Simulation summary

Crystal  Symmetry  expt.  Functional  Volume [Å³/atom]
HfWO5  Cc  -  r²SCAN+rVV10  12
stibiocolumbite (NbSbO4)  -  volume = 13.47 Å³/atom (diffraction)  HSE06  14
SrBr2F8  I-4, #82  -  r²SCAN+rVV10  15
Cu3LaO6  Imma, #74  -  r²SCAN  13
NbTeF2  Immm, #71  -  r²SCAN+rVV10  20
TiRhS3  P1, #1  -  r²SCAN+rVV10  17
Fe4TiZr  F-43m, #216  -  r²SCAN  14
WTiO4  P2_1, #4  -  r²SCAN  11
WTaNaO6  Pnma, #62  -  r²SCANh  15
Pb3S  P4/nmm  -  r²SCAN+rVV10  29
Sc2Ba3P4  C2/c, #15  -  r²SCAN  31
CuTa4C  Cm, #8  -  r²SCAN  15
AlO4N  Pca2_1, #29  -  r²SCAN+rVV10  11
V2Nb3Ge  Fd-3m, #227  -  r²SCAN  16
O1-CoO2  P-3m1  CoO2 (Cm): volume = 10.12 Å³/atom (diffraction)  r²SCAN+U+rVV10  10
PtTiF4  Cmcm  -  r²SCAN+U  13
Zn2SiO4  Imma  Zn2SiO4 (R-3): volume = 12.52 Å³/atom (diffraction)  r²SCAN  12
Ag2Ca2SiO5  P-1, #2  -  r²SCAN  14
NbGe6  Cmcm, #63  -  r²SCAN  20
NiZn2O3  P-3m1, #164  -  HSEsol  9
MgHf2Ta2C2  P3m1  -  r²SCAN  16
IrSnS4  C2/m, #12  -  r²SCAN+rVV10  20
CuAgPO4  C2/m, #12  CuAgPO4 (P21/c): volume = 11.65 Å³/atom (293 K, diffraction)  r²SCAN+rVV10  12
TaBi2O5  P2/c, #13  -  r²SCAN+rVV10  15